First-principles data

Task: estimate the AM05 result for La3Ni [Pnma].
Answer: lattice constant a 7.007 Å, lattice constant b 9.972 Å and lattice constant c 6.452 Å

Q: What does rVV10 give for CoF2 [P4_2/mnm]?
A: The formation energy is -1.91 eV/atom.
Experiment gives it a formation enthalpy of -692 kJ/mol (single crystal, 298 K).

Task: estimate the r²SCAN0 result for rock-salt ZrC.
Answer: formation energy -1.06 eV/atom
Experiment gives ZrC (Fm-3m) a formation enthalpy of -184.6 kJ/mol (fcc, 298 K).

Task: estimate the AM05 result for rock-salt CaS [Fm-3m].
Answer: lattice constant a 5.650 Å
Experiment gives CaS (Fm-3m) a = 5.684 Å (NaCl type).

Task: estimate the HSE06 hybrid DFT result for fluorite-type YH2.
Answer: formation energy -0.78 eV/atom
As measured, YH2 (Fm-3m) has a formation enthalpy of -225 kJ/mol.

Task: estimate the optB86b-vdW result for LuNi2B2C [I4/mmm].
Answer: isotropic shear modulus 75.8 GPa, isotropic Young's modulus 202 GPa, isotropic Poisson's ratio 0.329, elastic constant C11 284 GPa, elastic constant C12 169 GPa and elastic constant C13 138 GPa
As measured, it has a C11 of 293.9 GPa (77 K, ultrasonic phase method) and a C12 of 163.4 GPa (77 K, ultrasonic phase method).

Task: estimate the DFT (PBEsol) result for AlTi4N3 MAX phase (remark: without LO-TO splitting).
Answer: highest zone-center phonon 621 cm-1
Experiment gives it a highest zone-centre phonon of 596 cm⁻¹ (highest Raman-active mode, E1g, Raman spectroscopy).

Task: estimate the r²SCAN0 result for double perovskite Ba2MgWO6.
Answer: calculated least direct gap 5.55 eV

Task: estimate the HSE06 hybrid DFT result for Fe2P-type Pt2Ge.
Answer: formation energy -0.52 eV/atom

Task: estimate the MS2 result for CsBi3Se5 [Pnma].
Answer: lattice constant a 22.977 Å, lattice constant b 4.158 Å and lattice constant c 12.396 Å
Experiment gives it a = 22.74, b = 4.171, c = 12.472 Å (293 K, diffraction, on the paper's own axes).

Task: estimate the optB88-vdW result for carlinite (Tl2S).
Answer: formation energy -0.39 eV/atom
Experimentally, Tl2S (R-3) has a formation enthalpy of -97.1 kJ/mol (298 K).

Task: estimate the PBE0 result for TlHgCl3 [Pnma].
Answer: calculated band gap 4.80 eV
Measurements on TlHgCl3 (Pnma) find a band gap of 2.74 eV (single crystal, 292 K, optical absorption edge).

Q: What does HSEsol give for Pb7Bi4Se13 [C2/m]?
A: The calculated least direct gap is 0.85 eV.
As measured, Pb7Bi4Se13 (C2/m) has a band gap of 0.29 eV (monoclinic).

Q: What does B3LYP give for AgAlTe2 [I-42d]?
A: The lattice constant a is 6.500 Å and the lattice constant c is 12.277 Å.
Measurements on it find a = 6.309, c = 11.85 Å (chalcopyrite, 298 K).

Task: estimate the LAK result for orthorhombic BaBr2.
Answer: lattice constant a 8.393 Å, lattice constant b 5.023 Å and lattice constant c 10.068 Å
Experimentally, it has a = 8.276, b = 4.956, c = 9.919 Å (diffraction, on the paper's own axes).

Task: estimate the r2SCAN meta-GGA result for C15 YIr2.
Answer: cohesive energy 6.98 eV per atom